santarosaite (CuB2O4)
functional: BLYP
electronic permittivity: 5.07

pyrite-type RuS2 in Pa-3
functional: DFT-HSE06
energy of formation: -0.80 eV/atom
expt.: formation enthalpy = -47.7 kcal/mol (laurite)

ZnSO4·7H2O in P212121, #19
functional: r2SCANh
calculated band gap: 6.53 eV

skutterudite CoAs3 in Im-3, #204
functional: vdW-DF2
lattice constant a: 8.582 Å
expt.: a = 8.195 Å (diffraction)

Ba3Er2P4S16 in Pbcn, #60
functional: DFT-r2SCAN
lattice constant a: 19.248 Å
lattice constant b: 10.315 Å
lattice constant c: 12.658 Å
expt.: a = 19.078, b = 10.241, c = 12.568 Å (293 K, diffraction, on the paper's own axes)

orthorhombic OsB2
functional: BLYP
bulk modulus: 278 GPa
expt.: bulk modulus = 343 GPa (equation of state)

rocksalt NaI
functional: DFT-r2SCAN
longitudinal speed of sound: 2.87 km/s
transverse speed of sound: 1.66 km/s
Debye temperature: 169 K
expt.: longitudinal speed of sound = 2.72 km/s (298 K), transverse speed of sound = 1.518 km/s (NaCl structure, polycrystal, derived from elastic constants and density, VRH average), Debye temperature = 164 K (rocksalt, calorimetric, low-temperature limit)

Sc3CrO6 in R-3
functional: vdW-DF2
lattice constant a: 8.948 Å
lattice constant c: 10.419 Å
expt.: a = 8.82, c = 10.22 Å

alpha-V2O5 in Pmmn, #59
functional: optB86b-vdW
energy of formation: -2.41 eV/atom
expt.: formation enthalpy = -1551 kJ/mol (powder, 298 K, standard enthalpy quoted from the CRC Handbook)

MnGa4 in Im-3m, #229
functional: PBE+D3
spin moment of Mn: 1.10 μB
expt.: ordered moment = 0.8 μB (for Mn, at 1.5 K, by neutron powder diffraction, on a polycrystal)

defect chalcopyrite HgGa2Se4
functional: rev-vdW-DF2
energy of formation: -0.47 eV/atom

CsErZnSe3 in Cmcm
functional: revTPSS
energy of formation: -1.47 eV/atom